First-principles data

| Formula | Space group | System | expt. | Method | Remark | Result |
|---|---|---|---|---|---|---|
| Cd7ZnTe8 | P3m1 | neutral Te vacancy (site 3 of 8), 48-atom cell | - | HSE06 | - | computed widest gap near the Fermi level 1.422 eV; computed gap between filled and empty levels 1.422 eV |
| triclinic CaGe2O5 | - | - | - | PBEsol0 | - | computed widest gap near the Fermi level 5.289 eV; computed gap between filled and empty levels 5.289 eV |
| hexagonal LiO | P63/mmc | Cu substituting for Li (site 2 of 2), 2.78% Cu | undoped LiO (P63/mmc): optical gap = 3.0 eV (powder, 295 K, UV/Vis diffuse reflectance) | r2SCAN | - | computed widest gap near the Fermi level 1.806 eV; computed gap between filled and empty levels 0.000 eV |
| BaK2S4Th | #10 | sulfur-site chlorine (ClS) (next to 2 Ba, 3 K and 1 Th), 1 out of 16 | - | HSE06 | - | computed widest gap near the Fermi level 3.191 eV; computed gap between filled and empty levels 0.000 eV |
| S7SeSn3Zr | #156 | neutral native sulfur interstitial (S_i), 36-atom host supercell | - | HSE06+D3(BJ) | - | computed widest gap near the Fermi level 0.877 eV; computed gap between filled and empty levels 0.877 eV |
| BaGeO5Zr | #15 | - | - | HISS | - | computed widest gap near the Fermi level 6.282 eV; computed gap between filled and empty levels 6.282 eV |
| MgIn2O4 | Imma | - | - | r2SCAN-L | - | computed widest gap near the Fermi level 1.706 eV; computed gap between filled and empty levels 1.706 eV |
| wurtz-stannite Cu2MnSe4Si | - | copper-site cobalt (CoCu), 1 out of 8 | - | HSE06 | - | computed widest gap near the Fermi level 1.598 eV; computed gap between filled and empty levels 1.598 eV; net spin moment of the cell 22 μB; largest spin moment on one atom 4.547 μB |
| AsBa2OPZn2 | #8 | zinc-site mercury (HgZn) (site 2 of 2), 1 out of 8 | - | B1WC | - | computed widest gap near the Fermi level 1.579 eV; computed gap between filled and empty levels 1.579 eV |
| Cl5Fr2OTa | #107 | chlorine-site bromine (BrCl) (site 2 of 2), 1 out of 20 | - | PBEsol | - | computed widest gap near the Fermi level 2.642 eV; computed gap between filled and empty levels 2.642 eV |
| Sc2GeO5 | C2/c | neutral O vacancy (site 7 of 8), 48-atom cell | - | HISS | - | computed widest gap near the Fermi level 4.428 eV; computed gap between filled and empty levels 2.680 eV |
| Cd2S3TeZn2 | #6 | - | - | HSE06 | - | computed widest gap near the Fermi level 1.647 eV; computed gap between filled and empty levels 1.647 eV |
| Zn2SnSiP4 | I-4 | - | - | LDA | - | computed widest gap near the Fermi level 1.110 eV; computed gap between filled and empty levels 1.110 eV |
| Ca2GeSnTe4 | #10 | neutral tellurium-on-germanium antisite (TeGe), 32-atom host supercell | - | HSE06 | - | computed widest gap near the Fermi level 0.933 eV; computed gap between filled and empty levels 0.933 eV |
| Si6Ge5Sn | P-4m2 | - | - | HISS | - | computed widest gap near the Fermi level 0.868 eV; computed gap between filled and empty levels 0.868 eV |
| RuSi15Ge16 | I-43m | - | - | HSE06 | - | computed widest gap near the Fermi level 1.172 eV; computed gap between filled and empty levels 1.172 eV |
| ordered In0.25Al0.75As | #25 | aluminum-site silicon (SiAl) (site 2 of 2), 1 out of 12 | - | LDA | - | computed widest gap near the Fermi level 0.886 eV; computed gap between filled and empty levels 0.000 eV |
| HfZrO4 | I41md | neutral O vacancy (site 5 of 5), 48-atom cell | - | LDA | - | computed widest gap near the Fermi level 2.742 eV; computed gap between filled and empty levels 1.089 eV |
| Al4AsGa3P6 | #160 | neutral copper in an interstitial position (Cu_i), 56-atom host supercell | - | vdW-DF-C09 | - | computed widest gap near the Fermi level 0.700 eV; computed gap between filled and empty levels 0.000 eV |
| Ag2SnTe3 | Cc | - | Ag2SnTe3 (phase not stated): band gap = 0.08 eV (thermal gap, transport) | r2SCAN | - | computed widest gap near the Fermi level 0.587 eV; computed gap between filled and empty levels 0.147 eV |
| ZnSiO3 | Ibam | - | - | v2-sregTM | - | computed widest gap near the Fermi level 3.466 eV; computed gap between filled and empty levels 3.466 eV |
| Ca5MnSe6 | #12 | neutral native manganese interstitial (Mn_i), 36-atom host supercell | - | DSH | doubtful | computed widest gap near the Fermi level 1.646 eV |
| akimotoite (MgSiO3) | R-3 | - | MgSiO3 (enstatite, Pbca): band gap = 8.8 eV (300 K, normal-incidence specular reflectance) | HSE06 | - | computed widest gap near the Fermi level 8.136 eV; computed gap between filled and empty levels 8.136 eV |
| 6H-SZn | #186 | zinc-site molybdenum (MoZn) (site 1 of 3), 1 out of 18 | undoped SZn (6H, P63mc): band gap = 3.84 eV | revPBE0 | doubtful | computed widest gap near the Fermi level 2.186 eV |